Computed values

Q: What does GGA-PBEsol give for Pd5Mn4 [I4/mmm] (on the lattice of Mn4Co5)?
A: The ⟨dNN⟩ is 2.257 Å and the ⟨d⟩ from the Pd site to its 8 NNs is 2.501 Å.

Q: What does PBE0@PBE give for WTeO6 [Cmmm] (-0.8% biaxial strain in the (100) plane)?
A: The theoretical Eg (direct) is 3.705 eV.

Task: estimate the Stillinger-Weber (force field) result for HgCd5S4Se2 [P3m1].
Answer: bulk modulus B0 59 GPa

Task: estimate the r²SCAN result for Co4AgAl5 [P4/mmm].
Answer: aggregate shear-wave velocity VS 3.689 km s⁻¹ and Debye temperature derived from elastic moduli 529.1 K

Q: What does r2SCANh+SOC give for RbIBr2 (rubidium dibromoiodide) [R-3m] (+1.2% uniaxial strain along [0001])?
A: The theoretical Eg (direct) is 2.884 eV.

Task: estimate the r²SCAN result for ordered Sn0.2Ge0.7Si0.1 [Cm].
Answer: mean atomic volume 24.7 Å³/atom

Q: What does vdW-DF-cx give for OsKOBr4 [C2/m] (-0.8% uniaxial strain along [001])?
A: The mean atomic volume is 24.6 Å³/atom.

Q: What does PET-OMat-S (machine-learned potential) give for CdPb3Se4 [I4/mmm] (I4/mmm order)?
A: The formation enthalpy is -0.52 eV/atom.

Q: What does GGA-PBEsol give for CrCsTe2 [R3m] (at 0.5 GPa)?
A: The maximum atom-resolved spin moment is 3.064 μ_B, the MAE (positive for easy axis) is 0.067 meV/atom, the magnetocrystalline anisotropy constant K (K > 0 for an easy axis) is 0.350 MJ/m³ and the M_orb for the most magnetic atomic species is 0.037 μ_B.

Q: What does GGA-PBEsol give for Ni2Pd3Fe3 [Pmmm]?
A: The DOS within ~0.2 eV of EF is 0.724 states/eV per atom, the electron spin polarization in an energy window around EF is -60.59 %, the maximum atom-resolved spin moment is 3.087 μ_B, the MAE (positive for easy axis) is 0.028 meV/atom, the magnetocrystalline anisotropy constant K (K > 0 for an easy axis) is 0.366 MJ/m³ and the M_orb for the most magnetic atomic species is 0.067 μ_B.

Q: What does PET-MAD-S 1.6 (machine-learned potential) give for ordered Sc0.6Ga0.4N [I-4m2]?
A: The formation enthalpy is -1.36 eV/atom.

Task: estimate the PET-OMat-S (machine-learned potential) result for Co6MoTi [P-6m2] (at 16 GPa).
Answer: mean atomic volume 10.7 Å³/atom

Task: estimate the optB86b-vdW+SOC result for LuAuAg [I4mm].
Answer: DOS within ~0.2 eV of EF 0.338 states/eV per atom

Task: estimate the PBEsol+U result for NbRu3O8 [C2/m] (at 5 GPa).
Answer: DOS within ~0.4 eV of EF 0.690 states/eV per atom

Q: What does HSE give for PbNa2SiSe4 [I-42m]?
A: The formation enthalpy is -0.79 eV/atom.

Q: What does DFT-LDA give for cubic CsPbCl3 [Pm-3m] (+3% uniaxial strain along [110], other dimensions held)?
A: The strain energy is 4.006 meV/atom and the uniaxial stress σ (positive in tension) is 1.250 GPa.

Q: What does r²SCAN give for AuNi4In [Cmmm]?
A: The Debye temperature derived from elastic moduli is 296.8 K.

Task: estimate the rVV10 result for SnAuAg2 [P4/mmm] (remark: doubtful: it includes the strain energy of another functional's geometry).
Answer: formation enthalpy 0.02 eV/atom

Q: What does WC give for InCuIrZr [F-43m]?
A: The DOS within ~0.2 eV of EF is 0.697 states/eV per atom and the mean Fermi velocity ⟨vF⟩ is 3.724 10⁵ m/s.

Task: estimate the r2SCAN+D3(BJ) result for YLiI4 [P2_1/m].
Answer: mean atomic volume 37.8 Å³/atom

Task: estimate the r²SCAN result for Au5HfY4 [P4/mmm] (on the lattice of Y4HfRh5).
Answer: DOS within ~0.2 eV of EF 0.683 states/eV per atom

Q: What does PET-OMat-S (machine-learned potential) give for Al3In4P6Sb [R3m] (on the lattice of In4Ga3P6Sb)?
A: The C44 is 29.12 GPa, the ν_VRH is 0.271, the aggregate compressional wave velocity VP is 5.121 km s⁻¹, the aggregate shear-wave velocity VS is 2.869 km s⁻¹ and the Debye temperature derived from elastic moduli is 323.7 K.

Q: What does r²SCAN give for Ga2Cu3Ag3 [Pmmm]?
A: The volumetric mass density is 9.297 g cm⁻³, the ⟨dNN⟩ is 2.659 Å, the unit cell dimension a is 3.652 Å, the cell length b is 4.015 Å, the c-axis lattice parameter is 7.963 Å and the ⟨d⟩ from the Ag site to its 12 NNs is 2.761 Å.

Q: What does GGA-PBEsol give for L10 NiFe [P4/mmm] (+1.12% shear strain between [001] and [100])?
A: The net spin moment is 1.58 μB/atom.
Experimentally, unstrained Fe0.5Ni0.5 (alloy, Fm-3m) has a saturation moment per atom of 1.69 μB (experimental value quoted from Swartzendruber et al.).

Q: What does HSE06+D3 give for C16H11N3 [P-1] (at 3 GPa)?
A: The theoretical Eg (direct) is 2.335 eV and the reciprocal of the direction-averaged inverse hole effective mass is 1.627 m_e.

Q: What does HSE give for Pb2NiPdLa2 [P-6m2]?
A: The bulk modulus B0 is 70 GPa.

Task: estimate the vdW-DF-cx result for Ga2CuIr2FeTi2 [P-4m2] (-1.5% biaxial strain in the (001) plane).
Answer: DOS within ~0.2 eV of EF 0.523 states/eV per atom, electron spin polarization in an energy window around EF 18.52 % and maximum atom-resolved spin moment 0.375 μ_B

Task: estimate the rev-vdW-DF2 result for TiSe2 (titanium diselenide) [R-3m] (+2.4% biaxial strain in the (0001) plane, other dimensions held) (remark: doubtful: the average over energy may be far from the value at the Fermi level itself, and can even change the other way).
Answer: DOS within ~0.2 eV of EF 0.292 states/eV per atom

Q: What does HSE give for In2Cu3Pd2 [C2/m]?
A: The bulk modulus B0 is 117 GPa.

Q: What does GGA-PBEsol give for In2ZnNb3 [P4/mmm] (on the lattice of Zr3ZnIn2)?
A: The theoretical bandgap is 0.00 eV.

Q: What does SevenNet-0 (machine-learned potential) give for Mg3VRh4 [R-3m]?
A: The min. optical phonon freq. at Γ (imag. as negative) is 91.48 cm⁻¹.

Task: estimate the r2SCAN+D3(BJ) result for HfS2 (hafnium disulphide) [P-3m1] (on the lattice of HfSe2).
Answer: min. optical phonon freq. at Γ (imag. as negative) 142.5 cm⁻¹